Ta2W3Ru4 (P-3m1, No. 164) | r2SCAN (remark: doubtful) | density of states within about 0.2 eV of the Fermi level: 1.031 states/eV per atom
ordered Cs1.5K0.5Se (P-4m2, No. 115) | PET-OMAD-S (machine-learned potential) | bulk modulus: 15 GPa
Fe7Al2 (P-3m1, No. 164) | optB88-vdW | net magnetic moment: 1.64 μB per atom
Cu2HgGeTeSSe2 (P1, No. 1) | PET-OMAD-S (machine-learned potential) | lowest optical phonon at the zone centre (negative if imaginary): 33.84 cm⁻¹
fergusonite LaNbO4 (C2/c) | r2SCAN | static dielectric constant: 23.7 [lab value: static permittivity 19.3 (microwave dielectric ceramic)]
B4NP2As (Cm, No. 8) | N12 | volume: 10.2 Å³ per atom
TaNi2Al3 (P4/mmm, No. 123) | PET-OMat-S (machine-learned potential) | elastic constant C44: 118.7 GPa | Poisson's ratio (Hill average): 0.295 | longitudinal speed of sound in a polycrystal: 5.786 km/s | transverse speed of sound in a polycrystal: 3.117 km/s | elastic Debye temperature: 434.4 K
Ti2S2SeTe (P3m1) | r²SCAN+D3(BJ) | calculated band gap: 0.00 eV
Ge7S2Se2Te3 (R-3m, No. 166) | HSE06 | calculated smallest direct gap: 0.485 eV
ZrHf2S2Se4 (P3m1, No. 156) | HSE06+D3(BJ) | calculated smallest direct gap: 1.647 eV | hole mass (harmonic mean over directions): 0.275 m_e | shear modulus (Hill average): 32.28 GPa | Young's modulus (Hill average): 77.84 GPa | elastic constant C11: 139.5 GPa | elastic constant C12: 26.22 GPa
Nb3WC2N2 (Pmm2, No. 25) | r2SCAN | formation energy: -0.68 eV per atom
Au3Ag3Al2 (P-62m, No. 189) | PET-OMAD-S (machine-learned potential) | shear modulus (Hill average): 35.24 GPa | Young's modulus (Hill average): 96.49 GPa | elastic constant C11: 164.4 GPa | elastic constant C12: 98.16 GPa | elastic constant C13: 105.3 GPa | elastic constant C33: 159.9 GPa
Au3CoNi2O6 (C2/m, No. 12) | r2SCAN (remark: not the ground state) | volume: 11.3 Å³ per atom
CsRbSe (F-43m, No. 216) | BEEF-vdW | shear modulus (Hill average): 4.99 GPa | Young's modulus (Hill average): 13.15 GPa | elastic constant C11: 21.62 GPa | elastic constant C12: 7.30 GPa | elastic constant C44: 3.90 GPa
V2Se3 (R-3c, No. 167) | PET-OMat-S (machine-learned potential) (remark: not the ground state; without LO-TO splitting) | highest zone-center phonon frequency: 252 cm⁻¹
Ti4CAs2N (P-3m1) | mBEEF | formation energy: -1.17 eV per atom
Cu2HgSiSeTe3 (Cm, No. 8), -3.6% uniaxial strain along [100] | r²SCAN+rVV10 | calculated band gap: 0.29 eV
Ag2PbBr4 (C2/m, No. 12) | LDA | hole mass (harmonic mean over directions): 1.623 m_e
CuAl2-type AgIn2, at 2 GPa | HISS | volume: 21.7 Å³ per atom [lab value: AgIn2 (I4/mcm) at ambient pressure: volume 22.17 Å³/atom (diffraction)]
LaZn2P2 (I4/mmm, No. 139) | PBEsol | resistivity times mean free path, ρλ (in the basal plane): 25.07 10⁻¹⁶ Ω m² | resistivity times mean free path, ρλ (along c): 16.76 10⁻¹⁶ Ω m² | Poisson's ratio (Hill average): 0.287 | longitudinal speed of sound in a polycrystal: 4.911 km/s | transverse speed of sound in a polycrystal: 2.686 km/s | elastic Debye temperature: 340.2 K
NiCu3 (Pm-3m, No. 221) | r2SCAN | volume: 11.1 Å³ per atom
Ta2Ti2Ru (I4/mmm) | HSE06 | density of states within about 0.2 eV of the Fermi level: 0.895 states/eV per atom
Mn2CoAl (F-43m, No. 216), +3% shear strain between [110] and [001] | optB86b-vdW (remark: doubtful: the run may have ended in a false, metastable or unconverged electronic or spin state) | largest spin moment on one atom: 2.875 μB
tetragonal yttrium dicarbide (I4/mmm, No. 139), +2% biaxial strain in the (001) plane, other dimensions held | PBEsol | lowest optical phonon at the zone centre (negative if imaginary): 305.7 cm⁻¹